Computed values

Q: What does PBE+D3(BJ) give for WReS2Se2 (space group Pm, #6) (+4.5% biaxial strain in the (001) plane)?
A: The distance from S to its farthest first-shell neighbor is 2.447 angstrom and the out-of-plane strain ε_⊥ for the (001) orientation is -2.476 %.

Task: estimate the r2SCAN meta-GGA result for Au (space group Fm-3m).
Answer: speed of sound (shear waves, polycrystal) 1.021 km s⁻¹ and θ_D from the mean sound velocity 133.1 K
Experimentally, it has a transverse speed of sound of 1200 m/s (293 K, hard-drawn) and a Debye temperature of 170 K (3-layer polytype, calorimetric, Debye curve fitted where Cm = half of 3R).

Q: What does DFT (PBEsol) give for LuIn2Al (space group P4/mmm, #123) (on the lattice of LuIn2Ga)?
A: The Hill-averaged shear modulus G_H is 36.68 GPa, the aggregate Young's modulus Y (VRH) is 93.58 GPa, the elastic stiffness constant C11 is 118.6 GPa, the elastic stiffness constant C12 is 46.20 GPa, the elastic stiffness constant C13 is 47.02 GPa and the elastic stiffness constant C33 is 108.8 GPa.

Task: estimate the HSE06 hybrid DFT result for pyrite-type ZnSe2.
Answer: calculated lowest direct bandgap 1.835 eV

Q: What does LAK give for Ba2LaCu3O7 (space group Pmmm)?
A: The average DOS within approximately ±0.4 eV of the Fermi level is 0.281 states/eV per atom.

Task: estimate the rVV10 result for Si6C5Ge (space group P3m1, #156).
Answer: average DOS within approximately ±0.4 eV of the Fermi level 0.156 states/eV per atom

Task: estimate the DFT (PBEsol) result for ordered Cd0.5Zn0.5S (space group P3m1, #156).
Answer: hole effective mass m_h* harmonically averaged over directions 0.428 m_0

Q: What does SevenNet-0 (machine-learned potential) give for Sn2BiTaO6 (space group R-3, #148)?
A: The formation energy per atom is -1.74 eV/atom.

Task: estimate the DFT (PBE) result for NdGaGe (space group P-6m2) (remark: not the ground state).
Answer: average DOS within approximately ±0.2 eV of the Fermi level 1.437 states/eV per atom, Fermi velocity averaged over the Fermi surface 1.910 10⁵ m/s, spin polarisation near the Fermi level 69.26 % and highest spin magnetic moment among all atomic sites 3.129 Bohr magnetons

Task: estimate the SevenNet-l3i5 (machine-learned potential) result for BaSrZr2O6 (space group Amm2) (+1% uniaxial strain along [001], other dimensions held).
Answer: energy relative to the unstrained structure 1.041 meV per atom and uniaxial stress (tension positive) 2.177 GPa

Q: What does DFT (PBEsol) give for TaMoS3Se (space group P3m1, #156) (+1.6% biaxial strain in the (0001) plane)?
A: The average DOS within approximately ±0.2 eV of the Fermi level is 0.422 states/eV per atom.

Task: estimate the rev-vdW-DF2 result for β-SnSe.
Answer: calculated lowest direct bandgap 0.311 eV
In the lab, SnSe (orthorhombic, Pnma) shows a smallest direct gap of 1.2 eV (300 K).

Q: What does PET-OMat-S (machine-learned potential) give for ordered K3P0.5As0.5 (space group P-6m2, #187)?
A: The Hill-averaged shear modulus G_H is 5.67 GPa, the aggregate Young's modulus Y (VRH) is 14.80 GPa, the elastic stiffness constant C11 is 21.16 GPa, the elastic stiffness constant C12 is 12.94 GPa, the elastic stiffness constant C13 is 4.23 GPa and the elastic stiffness constant C33 is 29.41 GPa.

Task: estimate the DFT (PBEsol) result for rock-salt AgF (+0.5% biaxial strain in the (110) plane).
Answer: calculated density 7.261 g/cm^3, mean nearest-neighbour distance 2.433 angstrom, shortest F–X distance (X in the first shell) 2.433 angstrom, distance from F to its farthest first-shell neighbor 2.452 angstrom and out-of-plane strain ε_⊥ for the (110) orientation -1.105 %
When unstrained AgF (rock salt (B1), Fm-3m) is measured, the density is 7.076 g/cm³.

Q: What does HSE06@PBE give for ordered W0.5Mo0.5Se2 (space group P-3m1, #164) (+3% biaxial strain in the (0001) plane, other dimensions held)?
A: The calculated band gap E_g is 1.17 eV.
Experimentally, W0.5Mo0.5Se2 (monolayer, P63/mmc) has an optical gap of 1.65 eV (monolayer, 12 K, photoluminescence).

Task: estimate the GW (G0W0@PBEsol) result for tetragonal perovskite BaTiO3 (-0.5% uniaxial strain along [001]).
Answer: calculated band gap E_g 3.41 eV
Experimentally, unstrained BaTiO3 (P4mm) has a band gap of 3.1 eV (bulk).

Q: What does DFT-LDA give for MoReS4 (space group P-6m2)?
A: The average DOS within approximately ±0.2 eV of the Fermi level is 0.561 states/eV per atom.

Task: estimate the RPBE result for BiTaN2Cl2 (space group Cmmm) (remark: doubtful: the k-mesh, or the interpolation on it, may be too coarse).
Answer: average DOS within approximately ±0.2 eV of the Fermi level 0.208 states/eV per atom

Task: estimate the PET-MAD-S 1.6+D3(BJ) (machine-learned potential) result for ordered Mg2Si0.5Ge0.5 (space group P4/mmm, #123) (+1.5% uniaxial strain along [100]).
Answer: lowest optical phonon frequency at Γ (imaginary shown as negative) 146.7 1/cm

Task: estimate the DFT (PBE) result for BaGe (space group Cmcm) (+1% uniaxial strain along [100]).
Answer: V/N 34.0 Å³/atom
As measured, unstrained BaGe (Cmcm) has a volume of 32.45 Å³/atom (diffraction).

Task: estimate the optB88-vdW result for Zr2Pt3S2Se8 (space group P-3m1, #164) (+1.2% uniaxial strain along [11-20]).
Answer: calculated band gap E_g 0.00 eV

Q: What does DFT (PBE) give for Fe3Ni3P2 (space group C2, #5)?
A: The formation energy per atom is -0.40 eV/atom.

Task: estimate the r2SCAN meta-GGA result for A-type Y2O3.
Answer: conduction-band effective mass 0.79 m_0

Task: estimate the DFT-LDA result for SnCdO2 (space group P4mm, #99) (remark: doubtful: it includes the strain energy of another functional's geometry).
Answer: formation energy per atom -1.28 eV/atom

Task: estimate the SevenNet-l3i5 (machine-learned potential) result for Na3Bi2PS6 (space group P-3m1, #164).
Answer: formation energy per atom -0.59 eV/atom

Q: What does DFT (PBE) give for TaNbV3Mn (space group R3m) (+1% biaxial strain in the (0001) plane)?
A: The V/N is 14.8 Å³/atom.

Q: What does vdW-DF-C09 give for CuScZr2 (space group Pmm2) (at 6 GPa)?
A: The V/N is 18.1 Å³/atom.

Task: estimate the r2SCAN meta-GGA result for Ta3SbN4O4 (space group Cm).
Answer: mean distance d_avg of the 6 nearest atoms from the Sb site 2.076 angstrom

Q: What does MACE-MPA-0 (machine-learned potential) give for Nb2IrNiSi2 (space group R-3m, #166)?
A: The Hill-averaged shear modulus G_H is 41.08 GPa, the aggregate Young's modulus Y (VRH) is 111.8 GPa, the elastic stiffness constant C11 is 173.0 GPa, the elastic stiffness constant C12 is 93.82 GPa, the elastic stiffness constant C13 is 121.9 GPa and the elastic stiffness constant C33 is 210.0 GPa.

Task: estimate the DFT (PBEsol) result for Si2GeO6 (space group C222, #21) (+3% biaxial strain in the (100) plane, other dimensions held).
Answer: energy relative to the unstrained structure 19.77 meV per atom and direction-averaged in-plane stress σ_ip (positive for tension) 7.086 GPa

Task: estimate the DFT (PBEsol) result for Fe2AlO4 spinel.
Answer: V/N 10.1 Å³/atom

Q: What does GFN1-xTB (tight binding) give for Co3Ni2Si10 (space group C2/m, #12) (+2% uniaxial strain along [001], other dimensions held)?
A: The energy relative to the unstrained structure is 3.485 meV per atom and the uniaxial stress (tension positive) is 3.597 GPa.